HgIn4P4S (R3m); r2SCAN+rVV10; bulk modulus 69 GPa
CoRh5Ga4 (#123); r²SCAN; bulk modulus 211 GPa
gamma-Ti3O5; r2SCAN+U; bulk modulus 191 GPa
Zn2PtO4 (#95); r²SCAN; bulk modulus 179 GPa
ordered Ni3Ga0.5Al0.5 (#123); r²SCAN; bulk modulus 203 GPa
La6Ru2Au (#12); r²SCAN; bulk modulus 38 GPa
HfNiRhPd (Pmmm); r²SCAN; bulk modulus 206 GPa
BiCrTeO6 (P-31c); r2SCAN+U; bulk modulus 151 GPa
Hf3Ru4Ga (#166); r²SCAN; bulk modulus 212 GPa
Y6SeO12 (#148); r²SCAN; bulk modulus 156 GPa
La2MnPd4As3 (P-4m2); r²SCAN; bulk modulus 109 GPa
L12 Ti3Al (Pm-3m); r²SCAN; bulk modulus 109 GPa [experimental value: Ti3Al (P63/mmc): bulk modulus = 113 GPa]
LaCuSnSe3 (P21/m); r2SCAN+rVV10; bulk modulus 45 GPa
Ti5Sb3P (P63/mcm); r²SCAN; bulk modulus 122 GPa
C12H6N4 (#2); r2SCAN+rVV10; bulk modulus 17 GPa
RbAuH4 (#15); r²SCAN; bulk modulus 11 GPa
Ba7BiSe5 (#63); r2SCAN+rVV10; bulk modulus 34 GPa
K3Au5Pb (#74); r²SCAN; bulk modulus 45 GPa
YIr4Sn6 (I-42m); r²SCAN; bulk modulus 137 GPa
Hf5GaSn3 (P63/mcm); r²SCAN; bulk modulus 124 GPa
BaMg2Zn2 (#139); r²SCAN; bulk modulus 35 GPa
Zr5Rh4Zn (#123); r²SCAN; bulk modulus 159 GPa
NbSe2 (P63/mmc); r2SCAN+rVV10; bulk modulus 44 GPa
Sr2Au3P (#69); r²SCAN; bulk modulus 64 GPa